1. triclinic Cd1 In2 S1 Se2 Te1 in P1, no. 1: r2SCAN+D3(BJ) V/N 29.6 A^3/atom
2. rhombohedral F6 Fe1 Mg1 in R-3, no. 148, +1.6% isotropic strain within the (0001) plane: r2SCAN (remark: doubtful: two programs disagree under PBEsol) V/N 12.4 A^3/atom
3. monoclinic Cd2 S1 Te3 Zn2 in C2, no. 5: HSEsol+SOC V/N 28.3 A^3/atom
4. Cd3Zn2SeTe4 in R3m: PBEsol V/N 30.4 A^3/atom
5. orthorhombic Au2 P1 Sb1 Sr2 in Amm2, no. 38: PBEsol V/N 25.0 A^3/atom
6. BN in F-43m, +3.6% uniaxial strain along [001]: HSE06 V/N 6.0 A^3/atom; vs experiment: unstrained BN (F-43m): volume = 5.91 Å³/atom (diffraction)
7. trigonal Al2 Cu1 Pt3 Y2 in P3m1, no. 156: r2SCAN+rVV10 V/N 18.2 A^3/atom
8. tetragonal Cs1 In1 S2 in I-4m2, no. 119: PBEsol V/N 28.5 A^3/atom
9. tetragonal Li1 Te2 Y1 in P4/mmm, no. 123: HSE06 V/N 28.4 A^3/atom
10. cubic Au1 Ca1 Ga1 La1 in F-43m, no. 216: PBEsol V/N 24.6 A^3/atom
11. trigonal Al1 In2 N2 P1 in P3m1, no. 156: r2SCAN+SOC V/N 16.8 A^3/atom
12. rhombohedral Al1 C1 O1 Sc1 in R-3m, no. 166: MACE-MPA-0 (machine-learned potential) V/N 11.7 A^3/atom; vs experiment: volume = 11.55 Å³/atom (293 K, diffraction)
13. rhombohedral C2 Ge1 Si2 in R-3m, no. 166: r2SCAN V/N 13.8 A^3/atom
14. rhombohedral F6 Hg1 Mg1 Na2 in R3, no. 146: r2SCAN V/N 13.2 A^3/atom
15. tetragonal Li1 N2 P1 in I-42d, no. 122: PBEsol V/N 9.3 A^3/atom; vs experiment: volume = 9.31 Å³/atom (diffraction)
16. Lu3ScZn2In2 in I4mm: HSE06 V/N 22.6 A^3/atom